Simulation summary

cubic InP (space group F4̄3m) by r²SCAN → density 4.70 g/cm³, energy above competing phases -281 meV/atom, cohesive energy 3.27 eV/atom; vs experiment: density 4810 kg/m³ (zincblende, 298 K), cohesive energy 3.48 eV per atom
Be₄OI₆ (space group R3) by r2SCAN+rVV10 → calculated band gap 4.14 eV
NbNiB₂ (space group Pnma) by PBE → volume 10.1 Å³/atom
EuTiTaO₆ (space group P312) by r²SCAN → volume 12.8 Å³/atom
Zn2VN3 (space group Cmc21) by r²SCAN → density 5.40 g/cm³, energy above competing phases -125 meV/atom, cohesive energy 4.26 eV/atom
Sr₄Fe₂Al₂O₁₁ (space group Cmmm) by r2SCAN+U → density 5.25 g/cm³, energy above competing phases 45 meV/atom
Ba2CuV2O8 (space group C2/m) by r2SCAN+U (remark: the magnetic order is undecided) → net moment 0.00 μB/atom
orthorhombic perovskite CsPbCl₃ by r2SCAN+rVV10, at 300 K with vibrations → volume at 300 K with vibrations by r2SCAN 35.50 Å³ per atom; vs experiment: CsPbCl3 (Pm-3m): volume 35.22 Å³/atom (diffraction)
NbBeGe (space group Pnma) by r²SCAN → energy of formation -0.31 eV/atom
LiAu (space group F4̄3m) by PBE → net moment 0.00 μB/atom
NiScTaO5 (space group Cmc21) by PBE → calculated least direct gap 0.83 eV
K₄ZrTe₄ (space group P4̄2₁c) by PBE → density 3.19 g/cm³, energy above competing phases 2 meV/atom, cohesive energy 3.18 eV/atom
Ca₃Y₂Te₆ (space group R3̄m) by DD-r2SCANH with spin-orbit coupling → calculated band gap 1.92 eV
CsLaCd₂S₄ (space group R3̄m) by r2SCAN+rVV10 → volume 28.6 Å³/atom
La₂TeBr₂ (space group P3̄m1) by r2SCAN+rVV10 → density 5.49 g/cm³, cohesive energy 4.73 eV/atom, states at Fermi level 0.464 per eV per atom
Cd₂Mn₃O₈ (space group C2/m) by r2SCAN+U → volume 11.3 Å³/atom; vs experiment: volume 11.22 Å³/atom (diffraction)